Compound  Symmetry  Case  Method  Remark  Result  experimental value
ordered W0.5Mo0.5Te2  P21/m  -  PBE+D3(BJ)  -  unit-cell edge length a 6.300 Å; lattice parameter b 3.482 Å; unit-cell parameter c 13.42 Å  -
WMoIrCo2Cu3  Pm  -  r²SCAN  -  theoretical bandgap energy 0.00 eV  -
Na3Cl2I  P-3m1  Te dopant on an I site, 1 in 4  PBE+D3  doubtful: the moment doesn't fit the electron count, so bands are partly filled on this k-mesh  net μ_spin per cell 0.778 Bohr magnetons; largest on-site spin moment 0.637 Bohr magnetons  -
SnPtS2Se2  P3m1  neutral Se-on-Pt antisite defect, 24-atom cell, from the pure elements  LAK  doubtful: it includes the strain energy of another functional's geometry  energy of formation 2.90 eV  -
WMoGe2Si2  C2/m  neutral Mo vacancy, 36-atom cell  r²SCAN  -  electronic DOS in a window of about ±0.4 eV centered on the Fermi energy 0.151 states/eV per atom  -
indium monoiodide(100) slab  Cmcm  4.7 Å film  PBE0@PBE  -  electron affinity χ 2.77 eV  -
Sr2TiSnO6  Fm-3m  -  SevenNet-0 (machine-learned potential)  doubtful: the cell and its end members may not have kept one structure  mixing energy relative to SrTiO3 and SrSnO3 in the Pm-3m structure -4.445 meV/atom  -
MgW(100) slab  Cmmm  11.8 Å film  GGA-PBE  -  surface energy per unit area 1.83 J m⁻²  -
orthorhombic cobalt ditelluride(010) slab  Pnnm  6.3 Å film  GGA-PBEsol  doubtful  total magnetic moment per atom 0.27 Bohr magnetons per atom  -
ordered In0.5Al0.5Sb  Pmn21  neutral In vacancy, 32-atom cell  HSE06  -  net μ_spin per cell 1 Bohr magnetons; largest on-site spin moment 0.145 Bohr magnetons  -
In2Ga2P3As  R3m  -  r²SCANh  -  theoretical widest DOS gap near the Fermi level EF 0.782 eV; theoretical energy gap between occupied and unoccupied states 0.782 eV  -
ordered MoS1.5Te0.5  P21/m  two-dimensional structure, 2 layers  vdW-DF-cx  -  electron affinity χ 4.95 eV  -
ferroelectric LiNbO3  R3c  -  GGA-PBE  -  unit-cell edge length a 5.189 Å; unit-cell parameter c 14.02 Å; density 4.507 g cm⁻³; mean nearest-neighbour (NN) spacing 1.925 Å; minimum nearest-neighbour distance 1.886 Å  a = 5.148 Å (trigonal, single crystal), density = 4.64 g/cm³ (trigonal, X-ray density)
ZrSnS4  P2/m  two-dimensional structure, 1 layer  r²SCAN  -  electron affinity χ 6.27 eV  -
Nb2AsP  Imm2  (100) surface, 10.1 Å film  GGA-PBEsol  -  electronic DOS in a window of about ±0.2 eV centered on the Fermi energy 0.597 states/eV per atom  -
face-centered cubic cobalt metal(111) slab  -  4.1 Å film  GGA-PBE  -  electronic DOS in a window of about ±0.2 eV centered on the Fermi energy 0.810 states/eV per atom; spin polarization P close to the Fermi level -60.98 %; largest on-site spin moment 1.695 Bohr magnetons  -
WSSe  -  neutral S vacancy in a sheet, 36-atom cell  HSEsol  doubtful  electron affinity χ 4.32 eV  -
YTiGe  P4/nmm  (100) surface, 10.0 Å film  r²SCAN  -  E_vac − EF 3.70 eV  -
Li6CaCl8  Fm-3m  Cd substituting for Li, 1 in 12  optB88-vdW  -  theoretical widest DOS gap near the Fermi level EF 3.821 eV; theoretical energy gap between occupied and unoccupied states 0.000 eV  -
Sc2AlInN4  Pmm2  -  LAK  -  electron effective mass 0.59 mₑ  -
YSc2N3(001) slab  Immm  19.5 Å film  r²SCAN  -  surface energy per unit area 3.11 J m⁻²  -
L21 CuAuZn2  -  -  GGA-PBE  -  E_form -0.15 eV atom⁻¹  -
ordered Sc0.5Al0.5N(11-20) slab  R3m  6.6 Å film  PET-OMAD-S (machine-learned potential)  -  surface energy per unit area 1.53 J m⁻²  -
Rb2Pd3Se4  Fddd  -  r²SCAN  -  unit-cell edge length a 6.402 Å; lattice parameter b 11.17 Å; unit-cell parameter c 27.60 Å; density 5.424 g cm⁻³; mean nearest-neighbour (NN) spacing 2.737 Å; minimum nearest-neighbour distance 2.467 Å  a = 11.076 Å (Guinier X-ray powder diffraction, on the paper's own axes)